Calculated properties

rhombohedral NbZr$_3$Te$_8$ (space group #166) was studied in rev-vdW-DF2, where its N(E) within ~0.4 eV of E$_F$ equals 0.456 states/eV per atom.
Within r2SCAN+SOC, a neutral missing Sn atom (next to 3 Sc, 6 Sn and 3 Zr) in trigonal Sn$_2$ZrSc$_3$N$_2$ (space group #156) (32-atom cell) is found to have a N(E) within ~0.4 eV of E$_F$ of 0.435 states/eV per atom.
S substituting for P in Zn2Sn2PAs3 (space group C2) (1 in 4) was studied in PBEsol (remark: doubtful), where its energy of substitution equals -0.1 eV.
As measured, VCl3 (R-3) has a band gap of 2.08 eV (film, 1 layer, 4.3 K, scanning tunnelling spectroscopy). trigonal vanadium(III) chloride (space group #162) was studied in PBEsol+DMFT, where its calculated electronic band gap equals 0.8 eV.
A neutral missing Al atom (site 1 of 2) in trigonal Al$_4$La$_3$Si$_6$ (space group #164) (52-atom cell, from the pure elements) was studied in r2SCAN+SOC (remark: doubtful: it includes the strain energy of another functional's geometry), where its energy of formation equals 1.3 eV.
trigonal NbTiZr$_4$N$_6$ (space group #156) was studied in PBEsol, where its N(E) within ~0.4 eV of E$_F$ equals 0.373 states/eV per atom.
Within HSE06, hexagonal Bi$_2$PdY$_6$ (10$\bar{1}$0) (space group #189) (14.5 Å film) is found to have a N(E) within ~0.2 eV of E$_F$ of 0.814 states/eV per atom.
Within WC, CsKAg2F6 (space group I422) (remark: doubtful: it includes the strain energy of another functional's geometry) is found to have a formation energy of -1.9 eV per atom.